Ba2BiNbO6 (No. 148) by HSE06+BSE -> BSE refractive index at 589 nm 2.531
alpha-Sn (No. 227), -1% equibiaxial strain in (111) by mBEEF -> N(E) within ~0.2 eV of EF 0.046 states/eV per atom, strain energy per atom 2.521 meV per atom, half-trace of the in-plane stress tensor (compression negative) -0.982 GPa
Ta2Nb2C3 (No. 160) by PET-MAD-S 1.6 (machine-learned potential) -> Hill shear modulus 125.0 GPa, polycrystalline Young's modulus (Hill) 320.1 GPa, single-crystal elastic constant C11 430.8 GPa, single-crystal elastic constant C12 144.2 GPa, single-crystal elastic constant C13 150.5 GPa, single-crystal elastic constant C33 433.2 GPa
CaZn3S4 (No. 38) by PBEsol -> electron effective mass m* 0.18 m_e
InAl2As2Bi (No. 6) by r2SCAN -> computed band-gap energy 0.00 eV
Zr2Ta3Nb3O12 (No. 1) by DSH -> computed band-gap energy 2.29 eV
In2CoNiSb2 (R3m), +1% biaxial strain in the (10-10) plane by PET-OMat-S (machine-learned potential) -> strain energy per atom 1.657 meV per atom, half-trace of the in-plane stress tensor (compression negative) 1.311 GPa
TaTiMn4 (No. 216) by PET-OMat-S (machine-learned potential) -> E_f -0.28 eV per atom
In2NP (Pmc21) by HISS -> computed band-gap energy 0.65 eV
CuYTe2 (No. 160) by MVS -> computed band-gap energy 0.52 eV; vs experimental value: CuYTe2 (low-temperature trigonal, P-3m1): band gap = 0.6 eV (ceramic)
Cd2MgS2Te (Imm2) by r2SCAN -> electron effective mass m* 0.18 m_e
Cd2HgSnS4 (No. 25), constrained to the Cd2HgZnS4 lattice by HSE06 -> minimum optical phonon frequency ω_min at the Γ point (imaginary modes negative) -68.91 cm-1
inverse Heusler Mn2CoSi by r2SCAN (remark: doubtful) -> density 7.300 g cm⁻³, mean nearest-neighbor separation 2.441 angstrom, a-axis length 5.637 angstrom, mean bond length between the Co site and its 8 nearest neighbours 2.441 angstrom
TiSiC2 (No. 115) by r2SCAN -> electron effective mass m* 0.52 m_e
ZrNb4 (No. 166) by PBEsol -> minimum optical phonon frequency ω_min at the Γ point (imaginary modes negative) 115.7 cm-1
Ca2PdCu (No. 225) by HSE06 -> E_f -0.40 eV per atom
ordered Mg0.25Cd0.75O (No. 65) by r2SCAN -> density 7.183 g cm⁻³, mean nearest-neighbor separation 2.250 angstrom, a-axis length 6.542 angstrom, lattice parameter b 9.245 angstrom, lattice parameter c 3.253 angstrom, mean bond length between the Cd site and its 6 nearest neighbours 2.345 angstrom
Cd2Hg2ZnS5 (I-4m2), -1.5% biaxial strain in the (001) plane by Stillinger-Weber (force field) -> strain energy per atom 3.652 meV per atom, half-trace of the in-plane stress tensor (compression negative) -1.657 GPa
ordered Sn0.5Ge0.5O2 (No. 119), at a pressure of 10 GPa by PBEsol+D3(BJ) -> computed band-gap energy 1.54 eV
BaPdCdGa (No. 160) by PET-MAD-S 1.6 (machine-learned potential) -> bulk modulus K 48 GPa
CaCdO2 (No. 166) by r2SCAN -> computed band-gap energy 2.40 eV; vs experimental value: Cd0.5Ca0.5O (alloy, Fm-3m): optical gap = 2.83 eV
K5H4F (No. 166) by SevenNet-0 (machine-learned potential) -> single-crystal elastic constant C44 11.23 GPa, polycrystalline Poisson's ratio ν (Hill average) 0.287, longitudinal acoustic velocity (polycrystalline average) 4.649 km/s, transverse wave speed cT in a polycrystalline solid 2.542 km/s, ΘD (elastic) 299.9 K
PdPtAuCu2 (No. 8), at a pressure of 10 GPa by LDA -> volume 13.0 Å³ per atom
AuB (P-3m1) by MS0 -> N(E) within ~0.2 eV of EF 0.344 states/eV per atom, average band velocity magnitude at EF 8.186 10⁵ m/s